Computed values

TlInS2 [P212121, orthorhombic] by evGW0 from r²SCAN -> lowest direct quasiparticle bandgap at the evGW₀ level 3.21 eV; vs expt.: TlInS2 (layered, C2/c): smallest direct gap = 2.58 eV (10 K, absorption and reflection spectroscopy)
beta-HfB2O5 by G0W0 with spin-orbit coupling -> calculated Eg 7.2 eV
Cd(HF)F2·H2O [Cmc21] by HSE06+D3 -> atomic volume 11 A^3/atom
Pt4Be [I4/m, tetragonal], (210) surface by r²SCAN -> surface formation energy 1.6 J/m^2
Ti3Sn8TaO16 [C222, orthorhombic] by r²SCAN+U -> atomic volume 16 A^3/atom
Li2Tl3AgIn6Se12 [Cm, monoclinic] by r²SCAN+rVV10 -> formation energy per atom -0.7 eV per atom
Ag2Te3O8 [P-1, triclinic] by r²SCAN -> formation energy per atom -0.8 eV per atom
FeSb2 [Pnnm] by HSE -> calculated Eg 0.0 eV; vs expt.: band gap = 0.03 eV (single crystal, thermally activated resistivity)
MgGaAlSnN4 [P-421c] by r²SCAN -> magnetization M 0.0 μB per atom
LiGa3Al2Te2Se6 [C2, monoclinic] by HSE -> calculated Eg 1.9 eV
Hf3Zr3Mo4N6S8Br4F2 [P3, trigonal], element: Hf by r²SCAN, initial state alone -> average hafnium 4f7/2 XPS binding energy (initial-state estimate) 13.93 eV, site-to-site spread (max − min) of Hf 4f7/2 binding energies in the initial-state approximation 0.00 eV
Zr2Co2Ga3Al7 [Pmm2, orthorhombic] by r²SCAN -> formation energy per atom -0.5 eV per atom
Ni16Ge14BAs [Pm], (20-1) surface, no spin by r²SCAN -> surface formation energy 1.4 J/m^2
Ca2Pt(OH)2S2 [C2/m, monoclinic] by r²SCAN -> average surface energy of the equilibrium crystal shape 0.48 J/m^2, percentage of total facet area from the dominant form in the equilibrium morphology 30 %, flatness of the Wulff construction 1.17, elongation of the equilibrium crystal shape 1.98, equilibrium morphology sphericity 0.84, formation energy E_f of 5 nm NPs -1.667 eV per atom
Mn4ScN5 [Immm], (105) surface by r²SCAN -> electron work function 3.6 eV
Si3C3H4 [Imm2], neutral Si vacancy by r²SCAN -> vacancy-induced change in total magnetic moment 0.00 Bohr magnetons
MgCr2O7 [R-3m] by DD-r²SCANH -> calculated Eg 5.5 eV
PdIn14Ge6S28 [P-1], (010) surface by r²SCAN -> surface formation energy 0.2 J/m^2
LaAl4C3N [C2/m, monoclinic] by r²SCAN -> magnetization M 0.0 μB per atom
Y3Sb5O12 [I-43m, cubic] by r²SCAN, for its lowest face -> surface formation energy per unit area 0.88 J/m^2
GdAg4Cu4In3Ga4TeSe15 [P1, triclinic] by r²SCAN+rVV10 -> atomic volume 25 A^3/atom
Ba2Bi2O5 [P-3, trigonal] by r²SCAN+rVV10 -> magnetization M 0.0 μB per atom
Lu5Co6Ni5 [Imm2, orthorhombic] by r²SCAN -> magnetization M 0.5 μB per atom
KNb2CS2 [P-3m1, trigonal] by r²SCAN -> modulus of rigidity 65 GPa, Young's modulus (Y) 163 GPa